DFT results

NaBiSO [I4_1md, no. 109] / DFT-r2SCAN (remark: doubtful: the cell and its end members may not have kept one structure) / mixing energy relative to NaBiS2 and NaBiO2 in the I41/amd structure: 133.2 meV/atom
alpha-cobalt, (10-10)-oriented surface, 13.0 Å film / EAM (force field) / γ_surf: 2.41 J m-2 [experimental value: Co (β (HCP), P63/mmc): mean surface energy 2.1 J/m²]
InGaSb2 [P3m1] / PET-OMAD-S (machine-learned potential) / lowest q = 0 optical phonon frequency ν_opt (minus sign if imaginary): 33.66 cm⁻¹
cesium metaarsenite (CsAsO2) [Pbcm, no. 57] / DFT-PBEsol / formation energy: -1.51 eV atom⁻¹
WTi3C4 [R-3m, no. 166] / DFT-PBE / V/N: 10.2 A^3/atom
ZrZn3 [P6_3/mmc, no. 194] / DFT-PBEsol / V/N: 15.7 A^3/atom
rutile magnesium fluoride [P4_2/mnm, no. 136] / DFT-PBE / lattice constant a: 4.684 angstrom / lattice parameter c: 3.084 angstrom [experimental value: a = 4.62 Å (tP6)]
MgZnO2 [R-3m, no. 166], F-for-O substitution (F(O)), under -1.5% of biaxial strain in the (0001) plane ({111} on the underlying cubic axes), 1 in 26 / DFT-PBEsol / lattice constant a: 2.962 angstrom / lattice parameter c: 14.90 angstrom / average distance from the impurity site to the 6 nearest atoms: 2.232 angstrom / relative change in mean atomic volume: 1.085 %
TaGe2Sb [R3m], (11-20) surface, 3.7 Å film / DFT-PBEsol / valence band maximum below the vacuum level: 4.90 eV
2H-MoTe2 [P63/mmc] / DFT (LDA) / calculated band gap Eg: 0.69 eV [experimental value: band gap 1.0 eV (2H)]
rhodium germanide (RhGe), thin film exposing the (100) face, about 9 Å thick, with Sb for the outermost Ge / DFT (LDA) / N(E) within ~0.2 eV of EF: 0.758 states/eV per atom
CoNiSi4 [R-3m, no. 166], neutral antisite Co on the Si sublattice (Co(Si)) (10-fold site), 24-atom cell / DFT (LDA) / N(E) within ~0.4 eV of EF: 0.367 states/eV per atom
Cu2Sb-type manganese aluminum germanide / DFT-r2SCAN / net magnetization: 0.75 μ_B/atom [experimental value: saturation moment per atom 0.567 μB (Cu2Sb type)]
o-hafnium oxide [Pca2_1, no. 29], (100)-oriented surface, 5.2 Å film / vdW-DF-cx / valence band maximum below the vacuum level: 7.33 eV
AuGaAl [R-3m, no. 166], Pt-for-Au substitution (Pt(Au)), 1 in 8 / DFT-PBE / N(E) within ~0.4 eV of EF: 0.286 states/eV per atom
SnSTe [P3m1] / r2SCAN+D3(BJ) / V/N: 27.4 A^3/atom
BaSr2Ti3O9 [P-3m1, no. 164] / DFT-PBEsol / calculated maximum gap around the Fermi energy: 1.831 eV / calculated E_gap (HOMO-LUMO): 1.831 eV
thorium oxyselenide (ThOSe) [P4/nmm, no. 129], (100)-oriented surface, 4.0 Å film / DFT (LDA) / electron affinity χ: 3.58 eV
AgPS3 [C2/m, no. 12], (010)-oriented surface, 6.7 Å film / DFT-PBEsol / valence band maximum below the vacuum level: 5.75 eV
chromium nitride (CrN) [I4/mmm, no. 139], neutral N vacancy (V(N)), 32-atom cell / DFT (LDA) / N(E) within ~0.4 eV of EF: 0.864 states/eV per atom / degree of spin polarisation around EF: 4.70 % / total magnetization of the cell: 1.983 Bohr magnetons / largest on-site spin moment: 1.597 Bohr magnetons
BaSr [Pm-3m, no. 221] / DFT-r2SCAN / bulk elastic modulus: 10 GPa
titanium orthosilicate (TiSiO4) [C2, no. 5], Ta-for-Ti substitution (Ta(Ti)), 1 in 6 / SCAN / total magnetization of the cell: 1 Bohr magnetons / largest on-site spin moment: 0.214 Bohr magnetons
Al5P4As [I-4, no. 82], (100)-oriented surface, 17.6 Å film / revTPSS (remark: doubtful: it includes the strain energy of another functional's geometry) / γ_surf: 1.47 J m-2
K5Ba2Sb3 [I4/mmm, no. 139] / DFT-PBEsol / CBM effective mass: 0.18 m_0
CdMg2ZnSe2Te2 [Cmm2, no. 35] / HSE06@PBE / calculated band gap Eg: 2.02 eV
Cd8S7Se [Cmmm, no. 65], neutral Cd vacancy (V(Cd)) (site 4 of 4), 32-atom cell / DFT-r2SCAN (remark: doubtful: the moment doesn't fit the electron count, so bands are partly filled on this k-mesh) / total magnetization of the cell: 1.674 Bohr magnetons / largest on-site spin moment: 0.141 Bohr magnetons
ilmenite-type magnesium metagermanate / rigid-ion Morse (force field) / V/N: 9.9 A^3/atom [experimental value: volume 9.67 Å³/atom (diffraction)]
CsCl-type ruthenium aluminide / DFT-r2SCAN / polycrystalline Poisson's ratio ν (Hill average): 0.275 / longitudinal wave speed cL in a polycrystal: 6.864 km/s / polycrystalline transverse sound velocity: 3.824 km/s / θD from elastic constants: 535.5 K [experimental value: Poisson's ratio 0.28 (polycrystal, experimental column of Table 8)]
Cu2O [Pn-3m], (111) surface, 4.9 Å film / vdW-DF2 / valence band maximum below the vacuum level: 5.65 eV [experimental value: ionisation energy 5.78 eV ((111) face, 90 K, 6 eV laser photoemission)]
MgSc4CdAl2 [R-3m, no. 166], neutral antisite Sc on the Al sublattice (Sc(Al)), 32-atom cell / DFT-PBE / N(E) within ~0.4 eV of EF: 0.886 states/eV per atom
Bi3TeSe2 [P3m1], neutral Bi vacancy (site 6 of 6), 36-atom cell / DFT (LDA) (remark: doubtful) / total magnetization of the cell: 0.000 Bohr magnetons / largest on-site spin moment: 0.000 Bohr magnetons
Cd3Se2Te [P3m1, no. 156], Sb-for-Te substitution (Sb(Te)), 1 in 4 / r2SCAN+D3(BJ) (remark: doubtful: the moment doesn't fit the electron count, so bands are partly filled on this k-mesh) / total magnetization of the cell: 0.778 Bohr magnetons / largest on-site spin moment: 0.190 Bohr magnetons